Formula; Symmetry; Case; Method; Result; experimental value
MnCoPtNi; Pmm2; -; PBE; magnetic moment 1.53 Bohr magnetons per atom; -
α-cristobalite silica; -; under uniaxial strain of -1.2% in the [100] direction; PBE0@PBE; calculated minimum vertical band gap 8.206 eV; unstrained SiO2 (P42/mnm): optical gap = 8.75 eV (single crystal, 290 K, optical absorption threshold)
La2Mn2O3Se2; I4/mmm; FM; TPSS; "density of states N(E) averaged over approximately EF ± 0.2 eV 0.153 states/eV per atom; spin polarisation near the Fermi level 37.93 %; largest single-site spin moment (m_max) 4.285 Bohr magnetons"; La2Mn2O3Se2 (I4/mmm): ordered moment = 4.147 μB (for Mn, 6 K, neutron powder diffraction)
CdHgSSe; P3m1; -; PBEsol; formation energy from the elements -0.40 eV per atom; -
ordered Sn0.25Ge0.5625Si0.1875; P3m1; -; PBEsol; atomic volume 25.1 Å3/atom; -
tin dioxide; -; nanosheet; PBEsol; ionization energy 8.40 eV; -
manganese; Fm-3m; -; PW91; "density of states N(E) averaged over approximately EF ± 0.2 eV 1.439 states/eV per atom; Fermi velocity averaged over the Fermi surface 4.147 10⁵ m/s"; -
Hf6Fe16Si7; Fm-3m; -; PBE; length of lattice vector a 11.38 angstrom; a = 11.48 Å (Mg6Cu16Si7 type, X-ray powder diffraction)
Mg3Pd3As4; P-43m; under uniaxial strain of -0.8% in the [111] direction; MACE-MPA-0 (machine-learned potential); "E(ε) − E(0) -0.020 meV per atom; tension-positive uniaxial stress -0.068 GPa"; -
MnZnO2; Pm; on the lattice of CoZnO2; PBE; magnetic moment 0.00 Bohr magnetons per atom; -
ordered In1.5Ga0.5O3; R3; -1.6% isotropic strain within the (0001) plane; PBE; conduction-band effective mass 0.16 mₑ; -
SnMgSeTe; P3m1; -; RPBE; hole conductivity effective mass (directional harmonic mean) 0.348 mₑ; -